tetragonal Ca<sub>3</sub>In<sub>10</sub>Sb<sub>2</sub>Te in P4/mmm / DFT-r2SCAN / cell volume per atom: 28.3 A^3/atom
orthorhombic B<sub>4</sub>FeNa in Pbam / a learned potential, quasi-harmonic to first order, on a structure that the potential relaxed and DFT didn't / orientationally averaged coefficient of linear thermal expansion α at room temperature from a machine-learned interatomic potential: 8.2 10⁻⁶/K / average linear CTE (300–1000 K, MLIP): 10.9 10⁻⁶/K / thermodynamic Grüneisen parameter at room temperature computed with a machine-learned interatomic potential: 1.25 / thermal pressure coefficient at room temperature from a machine-learning potential: 3.80 MPa/K / a-axis CTE at room temperature (MLIP): 8.3 10⁻⁶/K / coefficient of thermal expansion in the b direction at room temperature calculated with a machine learning interatomic potential: 7.5 10⁻⁶/K
orthorhombic P<sub>2</sub>S<sub>4</sub>Se<sub>2</sub>Ti in Fdd2 / DFT-HSE06 / calculated band gap: 2.15 eV
Zn7Nb2N8 in F-43m / DFT-PBEsol / fully quasi-harmonic average linear thermal expansivity at room temperature using the PBEsol functional: 6.2 10⁻⁶/K / PBEsol percentage of the other modes' thermal expansion cancelled at room temperature by phonons that stiffen on expansion: 6 %
orthorhombic AsRh<sub>4</sub> in Cmmm, compare: mixture / LDA against the same mixture / LDA energy relative to the mixture of competing phases: 201 meV per atom
triclinic CdHgO<sub>12</sub>V<sub>4</sub> in P-1 / DFT-r2SCAN / effective hole mass m<sub>h</sub>* along the direction of largest mass: 5.66 mₑ / separation ΔE between the top valence band and the next lower band at the hole band edge: 0.31 eV / minimum interband spacing to the next-higher band over near-edge electron states: 0.11 eV / smallest energy separation to the next band among states near the valence band maximum: 0.29 eV / absolute CBM offset between spin channels: 0.00 eV / energy separation between the VBM and the opposite-spin valence band edge: 0.00 eV
cubic As<sub>4</sub>Bi<sub>3</sub>La in Pm-3m / r2SCAN+rVV10 / net magnetic moment μ: 0.00 μ_B/atom
CsRbSe in P4/nmm / a thermal average over PBEsol's bands (fitted to HSE06's) / m*<sub>cond</sub> (electrons, HSE06 bands): 0.298 mₑ
PrAcO2Te in P4/nmm / DFT-r2SCAN / formation enthalpy: -3.20 eV/atom
hexagonal AuBaSi in P6<sub>3</sub>/mmc / DFT-PBEsol / square-wire resistivity ρ (w = 8 nm, T = 300 K): 35.4 μΩ·cm
β-F<sub>2</sub>Pb / DFT-HSE06 / calculated E<sub>g</sub> (direct): 5.85 eV / calculated band gap with SOC: 5.32 eV [measured: band gap = 5.0 eV (CaF2 type, approximate), band gap = 5.0 eV (cubic)]
Au2PbP2 in Cmcm / DFT-r2SCAN / cell volume per atom: 21.1 A^3/atom [measured: volume = 20.64 Å³/atom (diffraction)]